Calculated properties

Formula, Symmetry, System, Method, Remark, Result, experiment
TiRuRhIn, F-43m, "neutral In-on-Ti antisite, 32-atom cell", PBEsol, -, DOS within ~0.4 eV of E_F 0.226 states/eV per atom, -
MnPtNi2N, P4/mmm, "substitutional vanadium on the Mn site, 1 in 8", r2SCAN+rVV10, -, DOS within ~0.4 eV of E_F 0.743 states/eV per atom; spin polarisation in the vicinity of the Fermi level -22.26 %; total magnetic moment per cell 1.357 μ_B; maximum site-projected spin moment 3.269 μ_B, -
Mo2V2S5Se3, P1, -, HSE06+D3(BJ), "doubtful: a missing or small moment may come from starting with too little spin, or none", DOS within ~0.4 eV of E_F 0.343 states/eV per atom, -
Ag9Cu9Al17In, R3m, -, r²SCAN, -, DOS within ~0.4 eV of E_F 0.280 states/eV per atom, -
Pd3In7, Im-3m, "substitutional Pt on the Pd site (PtPd), 1 in 12", PBEsol, -, DOS within ~0.4 eV of E_F 0.227 states/eV per atom, -
TaRuNiCu, Pmmm, -, HSE06, -, DOS within ~0.4 eV of E_F 0.242 states/eV per atom, -
RbCo2Se2, I4/mmm, -, PBEsol, -, DOS within ~0.4 eV of E_F 0.853 states/eV per atom; spin polarisation in the vicinity of the Fermi level 24.59 %; maximum site-projected spin moment 0.807 μ_B, "ordered moment = 0.59 μB (single crystal, for Co, SQUID-VSM magnetisation)"
Heusler MnCo2Ge, -, "substitutional Cu on the Co site (CuCo), 1 in 16", PBEsol, -, DOS within ~0.4 eV of E_F 0.469 states/eV per atom; spin polarisation in the vicinity of the Fermi level 45.37 %; total magnetic moment per cell 38.09 μ_B; maximum site-projected spin moment 2.996 μ_B, -
Hf4RhCu, P4/mmm, -, PBEsol, -, DOS within ~0.4 eV of E_F 0.699 states/eV per atom, -
TiNbSe, P4/nmm, "substitutional Te on the Se site (TeSe), 1 in 8", r2SCAN+D3(BJ), -, DOS within ~0.4 eV of E_F 0.604 states/eV per atom, -
G-phase Ti6Ni7Al16, -, "substitutional Si on the Al site (SiAl) (12-fold site), 1 in 16", r²SCAN, -, DOS within ~0.4 eV of E_F 0.369 states/eV per atom, -
NbW2MoS8, P1, "substitutional Cr on the W site (CrW) (site 1 of 2), 1 in 6", GFN1-xTB (tight binding), -, DOS within ~0.4 eV of E_F 0.502 states/eV per atom, -